| formula | space group | system | method | remark | computed band gap [eV] | lab value |
|---|---|---|---|---|---|---|
| zirconium(IV) nitride | R-3m | (0001) plane strained biaxially by +1.6% | HSE | - | 1.96 | unstrained Zr3N4 (cubic Th3P4 type, I-43d): band gap 1.6 eV (direct; spectroscopy combined with theory, soft X-ray spectroscopy) |
| TlHBr | Immm | - | DD-r2SCANH | - | 4.57 | - |
| ordered NbSe0.5S0.5 | Pmm2 | - | LDA | - | 0.00 | - |
| ordered Cd0.75Zn0.25S0.25Te0.75 | R3m | - | r2SCAN+D4+SOC | - | 0.47 | - |
| Y4AsBiSb2 | Cmmm | - | rev-vdW-DF2 | - | 0.00 | - |
| Cs2HfCl4Br2 | I4/mmm | - | TM | - | 3.68 | - |
| CrAu2Pd intermetallic | P4/mmm | - | HSE | - | 0.00 | - |
| KNa2BiBr6 (potassium sodium bismuth bromide) | R3 | (0001) plane strained biaxially by +0.8% | GGA-PBEsol | - | 3.56 | - |
| stannite BeCu2SnSe4 | I-42m | - | HSE | - | 0.62 | - |
| ordered Mg0.125Cd0.875S0.125Se0.875 | P3m1 | (0001) plane strained biaxially by -0.5% | r²SCAN | - | 1.23 | - |
| Cd4ZnSeTe4 | I-4m2 | -1.5% biaxial strain in the (001) plane | r2SCAN0 | - | 2.36 | - |
| CaCuGe | P-6m2 | - | GGA-PBEsol | - | 0.00 | - |
| CaZn2Al intermetallic | R-3m | using the CaCu2Al cell parameters | LDA | - | 0.00 | - |
| Mo4RuAlN2 (molybdenum ruthenium aluminum nitride) | P-6m2 | - | LDA | - | 0.00 | - |
| Ti3VAl2N2 | P3m1 | - | WC | - | 0.00 | - |
| GaSbO4 | P21/c | - | HSE | - | 3.10 | - |
| HfNbPd intermetallic | P4/nmm | using the HfNbAg cell parameters | mBEEF | - | 0.00 | - |
| GePdNi2Si2 | P4mm | using the PtPdNi2Si2 cell parameters | HSE | - | 0.00 | - |
| Au2NiIn intermetallic | I-4m2 | - | HSE | - | 0.00 | - |
| TaNb2Te6H3 | Cm | - | r2SCAN+D3(BJ)+SOC | - | 1.17 | - |
| MgCa2Pt2 intermetallic | Immm | - | HSE | - | 0.00 | - |
| LaTiTaO6 (lanthanum titanium tantalum oxide) | P-31c | - | LDA | - | 3.47 | - |
| RhAsSe | P213 | under 5 GPa pressure | HSE | - | 1.62 | - |
| GeBi2Te4 | R-3m | uniaxial strain ∥ [1-100]: -3.6% | r2SCAN+SOC | doubtful: the gap is so narrow that the bands may be crossed or inverted | 0.02 | unstrained GeBi2Te4 (R-3m): band gap 0.18 eV |
| ordered Ba0.75Ca0.25Se | P4/mmm | uniaxial strain ∥ [110]: -3% | RS-DDH | - | 3.06 | - |
| K2AgIrCl6 (potassium silver iridium chloride) | P-3m1 | uniaxial strain ∥ [1-100]: +0.5% | Hartree-Fock | - | 11.55 | - |
| Mg2AuAl3 intermetallic | R-3m | - | LDA | - | 0.00 | - |
| Ta2MoSe4Te2 | P3m1 | - | HSE | - | 0.00 | - |
| bismuth oxysulfide | C2/c | - | HSE | - | 2.01 | - |
| BaNi intermetallic | P63/mmc | using the BaPt cell parameters | GGA-PBEsol | - | 0.00 | - |
| HgBiOS | C2 | - | GGA-PBEsol | - | 1.36 | - |
| SrAl2O4 | Pnma | - | DD-r2SCANH | - | 7.79 | SrAl2O4 (P21): optical gap 6.5 eV (onset of fundamental absorption in VUV spectra) |